| Formula | Space group | System | Functional | Remark | Result | measured |
|---|---|---|---|---|---|---|
| NiPtAg2O4 | P2/m | uniaxial [010] strain of -3% | HSE06 hybrid DFT | - | volume 12.6 Å³/atom | - |
| Pb2CaS3 | P-3m1 | - | r2SCAN meta-GGA | - | volumetric mass density 5.952 g/cm3; average distance from each atom to its closest neighbor 2.923 Å; unit-cell parameter a 4.154 Å; c-axis lattice parameter 10.28 Å; average nearest-neighbor distance at the 6-coordinate Ca site 2.873 Å | - |
| WReTeSe3 | Pmn2_1 | - | vdW-DF3-opt1 | - | formation energy per atom -0.21 eV atom⁻¹ | - |
| ScMnAsO | P4/nmm | +1% biaxial strain in the (001) plane, other dimensions held | HSE06 hybrid DFT | - | calculated energy gap 0.00 eV | - |
| Al2CO | P-4m2 | - | r2SCAN meta-GGA | - | formation energy per atom -1.47 eV atom⁻¹ | - |
| NaHS | P2_1/m | - | GGA-PBEsol | without LO-TO splitting | top zone-centre optical mode 2509 cm^-1 | - |
| Sr2TlInCl2Br4 | Pm | - | GGA-PBEsol | - | static dielectric constant 10.3 | - |
| GeS2 | Fdd2 | - | GGA-PBEsol | - | lowest optical-branch frequency at the BZ center (negative for an imaginary mode) 28.75 cm^-1; average ε_∞ 4.749; static refractive index n(0) averaged over directions 2.179 | refractive index = 2.3 (orthorhombic, single crystal, greatest principal value, yellow light) |
| Pb2SnS3 | Immm | biaxial ε_∥ = +1%, (010) plane | AM05 | doubtful: the gap is so narrow that the bands may be crossed or inverted | calculated direct gap E_g,dir 0.057 eV | - |
| MgCd2S3 | P3m1 | -3% biaxial strain in the (0001) plane, other dimensions held | MACE-MPA-0 (machine-learned potential) | - | energy relative to the unstrained structure 18.07 meV/atom; mean in-plane stress (negative in compression) -4.062 GPa | - |
| Ca2ZnO3 | Immm | - | RPA@r2SCAN | - | formation energy per atom -2.56 eV atom⁻¹ | - |
| NiPt3 | Pmmm | - | BLYP | - | density of electronic states g(E) within roughly 0.2 eV on either side of the Fermi level 1.770 states/eV per atom; mean carrier speed at the Fermi energy 2.712 10⁵ m/s; spin polarization near the Fermi level -24.72 %; largest atomic spin magnetic moment 0.623 Bohr magnetons | - |
| Zn2YSi2 | P4/mmm | - | r2SCAN meta-GGA | - | calculated energy gap 0.00 eV | - |
| NaIn2I3 | Immm | - | BLYP | without LO-TO splitting | top zone-centre optical mode 98 cm^-1 | - |
| Fr2CsH3 | I4/mmm | - | GGA-PBEsol | - | Debye temperature from elastic constants 126.5 K | - |
| Cd2Zn3S2Se3 | Imm2 | -2.25% uniaxial strain along [010] | DD-PBE0 | - | calculated direct gap E_g,dir 2.085 eV | - |
| InGaSn2 | P4/mmm | - | r2SCAN meta-GGA | - | density of electronic states g(E) within roughly 0.2 eV on either side of the Fermi level 0.435 states/eV per atom; mean carrier speed at the Fermi energy 12.44 10⁵ m/s; Drude ħω_p (rms average over x, y and z) 9.730 eV; basal-plane Drude plasma energy ħω_p 9.954 eV; Drude ħω_p (c-axis component) 9.265 eV; ρ_0λ averaged over transport directions 7.717 10⁻¹⁶ Ω m² | - |
| YRuPdSi2 | I-4m2 | - | r2SCAN+SOC | - | volume 16.5 Å³/atom | - |
| B20 RuGe | - | uniaxial [111] strain of +2% | BEEF-vdW | - | volume 14.9 Å³/atom | - |
| α-quartz GeO2 | P3221 | - | HSE06+BSE | - | lowest direct exciton binding energy 0.836 eV; lowest dipole-allowed exciton energy 4.564 eV; refractive index n at 589 nm with electron-hole interaction 1.808 | refractive index = 1.735 (quartz) |
| YRhH6 | R-3m | - | r2SCAN meta-GGA | - | harmonic mean of the directional hole effective masses 0.265 m₀; Hill-averaged shear modulus G_H 48.39 GPa; aggregate Young's modulus Y (VRH) 121.2 GPa; elastic stiffness c11 166.2 GPa; elastic stiffness c12 43.94 GPa | - |
| rhombohedral LaAlO3 | - | - | M06-SX | - | calculated energy gap 5.75 eV | band gap = 5.6 eV (single crystal, optical measurement) |
| TiCu2Al | Fm-3m | +3% uniaxial strain along [110], other dimensions held | SCAN | - | density of electronic states g(E) within roughly 0.2 eV on either side of the Fermi level 0.412 states/eV per atom; mean carrier speed at the Fermi energy 5.196 10⁵ m/s | - |
| EuIn2O4I | P4/mmm | - | r2SCAN meta-GGA | - | magnetic moment 0.75 μ_B/atom | - |